First-principles data

| Formula | Space group | Case | Functional | Remark | Formation energy [eV/atom] | experiment |
|---|---|---|---|---|---|---|
| ZrSe2 | P42/nmc | - | GGA-PBEsol | - | -1.10 | - |
| SnMoS3Se | P3m1 | - | PBE+D3(BJ) | - | -0.45 | - |
| CuScPCl | R3m, #160 | - | DFT-LDA | doubtful: it includes the strain energy of another functional's geometry | -0.80 | - |
| HgZn₅S₆ | Pm, #6 | - | r²SCAN | - | -0.84 | - |
| Cd2ZnTe3 | P3m1 | P3m1 order with 17% unlike pairs | MACE-MPA-0 (machine-learned potential) | - | -0.48 | - |
| Li₄NbCu₃O₈ | C2/m, #12 | - | revPBE | doubtful | -1.45 | - |
| GaIn₆P₇ | R3m, #160 | - | r²SCAN | - | -0.38 | - |
| full-Heusler Co₂FeGe | - | - | SevenNet-l3i5 (machine-learned potential) | - | -0.23 | formation enthalpy = -0.1202 eV/atom (powder, 298 K, high-temperature direct synthesis calorimetry) |